First-principles data

Ta4Nb3V in P4/mmm by GGA-PBEsol (remark: without LO-TO splitting) -> highest-frequency Γ mode without LO–TO splitting 221 cm⁻¹
AuCu3 in Pmmm by PET-OMat-S (machine-learned potential) -> incompressibility 141 GPa [experimental value: AuCu3 (Pm-3m): bulk modulus 152 GPa]
Pd4Mg3Al in I4/mmm by PET-OMat-S (machine-learned potential) -> c44 62.74 GPa, Voigt-Reuss-Hill Poisson ratio ν_VRH 0.378, longitudinal wave velocity of the polycrystalline aggregate 4.529 km s⁻¹, transverse elastic wave velocity in the polycrystal 2.007 km s⁻¹, Debye temperature derived from elastic moduli 269.2 K
Al2B in R-3m by r²SCAN -> mean atomic volume 12.6 Å^3/atom
Ge3C in R-3m, using the Si3C cell parameters by r²SCAN -> lowest zone-center optical phonon frequency (negative if imaginary) 23.58 cm⁻¹
Sc2SSe2 in Immm by r²SCAN -> m_h* (harmonic average over directions) 0.333 m0
RbKAuAs in Amm2 by DD-PBE0 -> theoretical E_g^dir 1.740 eV
InGaAlP2As in Cm by SevenNet-l3i5+D3(BJ) (machine-learned potential) -> longitudinal wave velocity of the polycrystalline aggregate 5.162 km s⁻¹, transverse elastic wave velocity in the polycrystal 2.817 km s⁻¹, Debye temperature derived from elastic moduli 330.7 K